Calculated properties

Q: What does DFT (LDA) give for a thin film exposing the (110) face of ScSbSe (around 11 Å in thickness, indices relative to the ordered structure's axes)?
A: The theoretical band gap is 0.0 eV.

Q: What does DFT (r2SCAN) give for intermetallic Ba2CaAu in R3m, No. 160?
A: The theoretical band gap is 0.0 eV.

Task: estimate the DFT (r2SCAN) result for the (100) surface of RbCaCl3 in I4/mcm (7.4 Å film).
Answer: theoretical band gap 5.7 eV

Q: What does DFT (LDA) give for Ga4AlAs4Sb(11-20) in R3m, No. 160 (4.1 Å thin film)?
A: The theoretical band gap is 1.6 eV.

Task: estimate the WC result for Ba4S3O in P-43m, No. 215.
Answer: theoretical band gap 2.3 eV

Q: What does vdW-DF3-opt1 give for intermetallic Al5In3 in Amm2, No. 38?
A: The theoretical band gap is 0.0 eV.

Task: estimate the hybrid DFT (HSE06) result for intermetallic TiTaMo4(010) in Cmmm, No. 65 (9.5 Å thin film).
Answer: theoretical band gap 0.0 eV

As measured, bulk Mn3Ge (phase not stated) has a band gap of 0 eV (a metal, no gap).
Q: What does DFT (r2SCAN) give for the (10-11) surface plane of manganese germanide (Mn3Ge) in P6_3/mmc, No. 194 (15.0 Å thin film)?
A: The theoretical band gap is 0.0 eV.

Q: What does DFT (LDA) give for the (100) surface of Nb2Au in P4/nmm (5.0 Å film)?
A: The theoretical band gap is 0.0 eV.

Task: estimate the hybrid DFT (HSE06) result for the (11-20) surface plane of barium thallium arsenide (BaTlAs) in P3m1, No. 156 (11.5 Å thin film).
Answer: theoretical band gap 0.9 eV

Task: estimate the PBE0 result for Rb2SrSe2O8 in R-3m, No. 166.
Answer: theoretical band gap 6.8 eV

Q: What does DFT (r2SCAN) give for Sc3SiN(100) in P4/mbm, No. 127 (12.1 Å thin film)?
A: The theoretical band gap is 0.0 eV.

Q: What does DFT (LDA) give for a two-dimensional crystal of Mo2S2SeTe in Pm, No. 6 (layer number N = 1)?
A: The theoretical band gap is 1.3 eV.

Q: What does DFT-PBEsol give for intermetallic Ta8Rh2GaSn in P422, No. 89?
A: The theoretical band gap is 0.0 eV.

Q: What does DFT (r2SCAN) give for the (101) surface of WMo4Si3 in I4/mcm (4.4 Å film)?
A: The theoretical band gap is 0.0 eV.

Task: estimate the hybrid DFT (HSE06) result for the (100) surface of CaAuAl in P4/nmm (15.0 Å film).
Answer: theoretical band gap 0.0 eV

Task: estimate the hybrid DFT (HSE06) result for intermetallic La3Au2 in Fmmm, No. 69.
Answer: theoretical band gap 0.0 eV

Task: estimate the DFT (r2SCAN) result for intermetallic MgZn6Ga2(010) in Immm, No. 71 (14.9 Å thin film).
Answer: theoretical band gap 0.0 eV

Q: What does DFT-PBEsol give for Cd2Zn3S3Se2(11-20) in R3m, No. 160 (4.0 Å thin film)?
A: The theoretical band gap is 2.3 eV.

As measured, NbPtGe (Pnma) has a band gap of 0 eV (metallic, no gap).
Q: What does DFT (r2SCAN) give for niobium platinum germanide (NbPtGe) in Pnma, No. 62?
A: The theoretical band gap is 0.0 eV.

Task: estimate the HSE03 result for the (001) surface of Mg5Pd6Sn in P2/m (6.6 Å film).
Answer: theoretical band gap 0.0 eV

Task: estimate the DFT (r2SCAN) result for Fe2Ni3Al3 in Amm2.
Answer: theoretical band gap 0.0 eV

Task: estimate the HSE03 result for scandium chromium carbide (Sc2CrC2) in C2/m, No. 12.
Answer: theoretical band gap 0.0 eV

Q: What does DFT-PBEsol give for intermetallic Ru2CuAl6(100) in C2/m, No. 12 (16.7 Å thin film)?
A: The theoretical band gap is 0.0 eV.